First-principles data

## Ba3In2O5F2 [I4/mmm], Ti substituting for In, 1/4 substitution
B3LYP results
remark: doubtful
cell spin magnetic moment: 0.500 Bohr magnetons
largest on-site spin moment: 0.104 Bohr magnetons

## low cristobalite (SiO2), Sb substituting for Si, 1/8 substitution
PBE results
cell spin magnetic moment: 1 Bohr magnetons
largest on-site spin moment: 0.466 Bohr magnetons

## LaGeSi [F222]
PBEsol results
mean density of states in a window of roughly ±0.4 eV centred on EF: 0.469 states/eV per atom

## 2H-BaMnO3 [P6_3/mmc]
PBE+U results
remark: not the ground state
largest on-site spin moment: 3.007 Bohr magnetons
experiment: ordered moment = 1.31 μB (for Mn, 1.7 K, neutron powder diffraction)

## Sn4SeS3 [Pm], atomically thin sheet, 1L
HSE06@PBE results
calculated lowest direct band-gap energy E_dir: 1.501 eV
experiment: SnS0.75Se0.25 (alloy, orthorhombic, Pnma): smallest direct gap = 1.2 eV (film, UV-Vis transmission)

## TaGeSi [P3212], (0001) surface, 8.9 Å film
r2SCAN results
remark: doubtful: it includes the strain energy of another functional's geometry
specific surface energy: 2.17 J/m2

## Bi2Te3, atomically thin sheet
PBEsol results
ionization energy: 5.48 eV

## Sc2InAl3N6 [Amm2]
HSE06 results
calculated largest Eg near the Fermi energy: 1.751 eV
calculated gap between the highest occupied and lowest unoccupied levels: 1.751 eV

## Li2PdH4 [I4/mmm]
PBE results
remark: without LO-TO splitting
highest-frequency Γ mode without LO–TO splitting: 1871 1/cm

## Sb4Se3Te3 [C2/m], atomically thin sheet, N = 2 layers
r2SCAN+D4 results
ionization energy: 5.06 eV

## Ta3Nb2CrN6 [P3]
PBEsol results
remark: doubtful
largest on-site spin moment: 1.235 Bohr magnetons

## SnGeSSe [Pmc2_1], atomically thin sheet, N = 4 layers
HSE06@PBE results
calculated lowest direct band-gap energy E_dir: 1.504 eV

## In3NAs2 [Imm2], (100) surface, 6.0 Å film
HSE03 results
calculated lowest direct band-gap energy E_dir: 1.264 eV

## Lu4Ag2LiCuS8 [Cm]
PBE results
remark: doubtful
electron effective mass: 0.78 m0

## ScTe2Sb3Se [R3m], (11-20) surface, 8.3 Å film
r2SCAN+D3(BJ)-ATM results
ionization energy: 4.35 eV

## NbWS2Se2 [P-6m2]
revPBE results
mean density of states in a window of roughly ±0.4 eV centred on EF: 0.392 states/eV per atom

## CdZnO2 (11-20) [P3m1], 3.4 Å thin film
MACE-MPA-0 (machine-learned potential) results
specific surface energy: 0.54 J/m2

## YScSi2O7 [C2]
PBE0 results
calculated largest Eg near the Fermi energy: 7.454 eV
calculated gap between the highest occupied and lowest unoccupied levels: 7.454 eV

## Mg3Zn2O5 [C2/m]
PBEsol results
cell volume per atom: 9.5 Å3/atom

## HgZnS2 [P3m1]
HSE06@PBE results
calculated largest Eg near the Fermi energy: 1.504 eV
calculated gap between the highest occupied and lowest unoccupied levels: 1.504 eV

## hexagonal diamond Si
MACE-MPA-0 (machine-learned potential) results
cell volume per atom: 20.6 Å3/atom
experiment: Si (Fd-3m): volume = 20.02 Å³/atom (diffraction)

## Y2ScGaN4 (11-20) [R3m], 8.2 Å thin film
PET-OMAD-S (machine-learned potential) results
specific surface energy: 2.05 J/m2

## Ta2VC3 [Immm]
PBEsol results
formation energy per atom: -0.60 eV/atom

## WMo3S4Te4 [P3m1], Sb substituting for Te (site 1 of 4), 1/12 substitution
optB88-vdW results
remark: doubtful: it includes the strain energy of another functional's geometry
substitutional energy: 0.89 eV

## WAsI [Pm]
r2SCAN results
mean density of states in a window of roughly ±0.4 eV centred on EF: 0.449 states/eV per atom

## Pb2SSe [P4/mmm], (110) surface, 12.0 Å film
MS2 results
electron affinity: 3.20 eV

## Pd3Hg [P6_3/mmc]
PET-OMAD-S (machine-learned potential) results
ω_max(Γ) of the simulation cell: 199.9 1/cm

## rammelsbergite (NiAs2) [Pnnm], Pd substituting for Ni, 1/8 substitution
r2SCAN results
lattice constant b: 5.813 angstrom
average distance from the impurity site to the 6 nearest atoms: 2.482 angstrom
volumetric strain based on volume per atom: 2.053 %

## W2Mo2Se3Te5 [Pm]
PBE results
mean density of states in a window of roughly ±0.4 eV centred on EF: 0.289 states/eV per atom

## WMoS4, atomically thin sheet
HSE06 results
electron affinity: 4.00 eV

## orthorhombic CrVO4 [Cmcm]
PBEsol results
formation energy per atom: -2.24 eV/atom

## Zr3TiTe4P2, atomically thin sheet
LDA results
remark: doubtful: it includes the strain energy of another functional's geometry
formation energy per atom: -1.07 eV/atom